DFT results

PbGe$_2$SiO$_8$ (P2, No. 3) by SevenNet-l3i5 (machine-learned potential) -> bulk modulus 168 GPa
MnSbO4 (C2221) by PBE+U -> volume 13.0 Å³ per atom
IrO$_2$ (Pa$\bar{3}$, No. 205), under biaxial strain of +2% in the (111) plane by PBEsol -> volume 9.8 Å³ per atom [measured: unstrained IrO2 (P42/mnm): volume 10.68 Å³/atom (diffraction)]
B2NP (P3m1) by PET-OMAD-S (machine-learned potential) -> elastic constant C44 158.1 GPa